| Compound | Space group | Case | Method | Cell volume per atom [Å³/atom] | measured |
|---|---|---|---|---|---|
| hcp titanium | - | - | GFN1-xTB (tight binding) | 18.2 | volume 17.66 Å³/atom (diffraction) |
| MoGe | P-6m2 | - | r2SCAN | 15.8 | - |
| antifluorite beryllium carbide | - | +1.6% uniaxial strain along [111] | optB86b-vdW | 6.9 | unstrained Be2C (Fm-3m): volume 6.77 Å³/atom (diffraction) |
| rock-salt ScN | Fm-3m | - | LDA | 10.9 | volume 10.94 Å³/atom (diffraction) |
| SrCaZnN2 | Cmcm | - | LDA | 16.6 | - |
| iridium (Ir) | - | at 10 GPa | MEAM (force field) | 13.8 | Ir (Fm-3m) at ambient pressure: volume 14.15 Å³/atom (diffraction) |
| rock-salt titanium carbide | Fm-3m | +1.6% biaxial strain in the (110) plane | r2SCAN | 10.4 | unstrained TiC (Fm-3m): volume 10.13 Å³/atom (diffraction) |
| γ-titanium aluminide | P4/mmm | at 6 GPa | vdW-DF-cx | 15.2 | - |
| rutile ruthenium dioxide | - | +0.75% uniaxial strain along [110] | LDA | 10.1 | unstrained RuO2 (P42/mnm): volume 10.46 Å³/atom (diffraction) |
| rock-salt scandium antimonide | Fm-3m | - | PBEsol | 24.4 | volume 25.14 Å³/atom (diffraction) |
| cubic boron arsenide | - | - | PET-OMAD-S (machine-learned potential) | 13.6 | volume 13.63 Å³/atom (diffraction) |
| NiSi3P4 | I-42m | +2% biaxial strain in the (001) plane | PBEsol | 17.6 | unstrained NiSi3P4 (I-42m): volume 17.22 Å³/atom (diffraction) |
| gallium phosphide (GaP) | - | +0.5% biaxial strain in the (001) plane | PET-OMAD-S+D3(BJ) (machine-learned potential) | 19.6 | unstrained GaP (F-43m): volume 20.24 Å³/atom (diffraction) |
| MoGeSi | I4mm | - | r2SCAN | 14.2 | - |
| Re2Nb | P-3m1 | - | LDA | 15.4 | - |
| B2 CuPd | - | +1% uniaxial strain along [110] | PBEsol | 13.0 | unstrained CuPd (Pm-3m): volume 13.34 Å³/atom (diffraction) |